Au$_{4}$InGe (P-6m2) by GGA-PBE => ρ$_{calc}$ 14.01 g/cc, mean nearest-neighbor separation 2.809 Å, cell length a 4.818 Å, c-axis length 5.749 Å, avg. 1NN shell distance (Au site) 2.979 Å
Si$_{4}$C$_{3}$Ge (Pm), under biaxial strain of +2% in the (001) plane, other dimensions fixed by r2SCAN+D3(BJ)-ATM => D(E) averaged from about 0.2 eV below to about 0.2 eV above E$_{F}$ 0.100 states/eV per atom
Hf$_{2}$Zr$_{3}$S$_{10}$, atomically thin sheet, ε$_{biax}$ = +2.4% in plane by RPBE => ionization potential (IP) 6.52 eV
Si4GeCSn2 (Cm), +1.5% biaxial strain in the (001) plane, other dimensions held by LDA => D(E) averaged from about 0.2 eV below to about 0.2 eV above E$_{F}$ 0.093 states/eV per atom, strain-induced change in total energy 5.719 meV/atom, direction-averaged in-plane stress σ$_{ip}$ (positive for tension) 2.953 GPa
LaYCo$_{4}$Cd$_{4}$As$_{4}$ (Pm), keeping the LaYCo$_{4}$Au$_{4}$As$_{4}$ lattice by GGA-PBE => theoretical band gap E$_{g}$ 0.00 eV
SbTaSe4 (Cmmm) by PBEsol+D3(BJ)-ATM+SOC => D(E) averaged from about 0.2 eV below to about 0.2 eV above E$_{F}$ 0.269 states/eV per atom
cubic hafnium oxide by GW (G0W0@PBE) => theoretical band gap E$_{g}$ 5.09 eV; vs lab value: HfO2 (phase not stated): band gap 5.5 eV (approximate)
TiTa (P3m1), at a pressure of 6 GPa by GGA-PBEsol => cell length a 2.856 Å, c-axis length 14.29 Å, ρ$_{calc}$ 11.30 g/cc, mean nearest-neighbor separation 2.835 Å, shortest Ta nearest-neighbour distance 2.856 Å, first-shell Ta bond distance (max.) 2.992 Å
LaPb$_{2}$NbO$_{6}$ (P4/mmm) by SevenNet-l3i5 (machine-learned potential) => lowest optical phonon frequency at Γ (imaginary shown as negative) -346.6 1/cm
Hf$_{2}$ZrS$_{3}$Se$_{3}$ (P3m1), -0.75% equibiaxial strain in (0001) by r2SCAN+D3(BJ) => mean atomic volume 23.5 Å3/atom
O6 Ru1 Sn1 Sr2 (I4/m, No. 87), -2.4% uniaxial strain parallel to [100] by vdW-DF-C09 (remark: not the ground state) => net spin moment 0.20 Bohr magnetons per atom
HfTa$_{5}$N$_{6}$ (P-6m2) by r²SCAN => ρ$_{calc}$ 15.01 g/cc, mean nearest-neighbor separation 2.208 Å, cell length a 2.975 Å, c-axis length 16.85 Å, avg. NN distance at the Ta site (6 neighbors) 2.213 Å
BN (F-43m), +2% biaxial strain in the (001) plane by GGA-PBE => mean atomic volume 6.1 Å3/atom; vs lab value: unstrained BN (F-43m): volume 5.91 Å³/atom (diffraction)
Hg3SSeTe (P3m1), at the lattice parameters of Cd3SSeTe by GGA-PBE => compression modulus 47 GPa
TiSn$_{3}$S$_{4}$Se$_{4}$ (C2/m), [001] axis strained uniaxially by +2.4% by GGA-PBEsol => strain-induced change in total energy 2.422 meV/atom, applied uniaxial stress (σ > 0 for tension) 1.508 GPa
Sn$_{3}$CGe$_{2}$ (I-4m2) by GGA-PBEsol => ρ$_{calc}$ 5.976 g/cc, mean nearest-neighbor separation 2.450 Å, cell length a 4.048 Å, c-axis length 17.41 Å, avg. 1NN shell distance (Sn site) 2.450 Å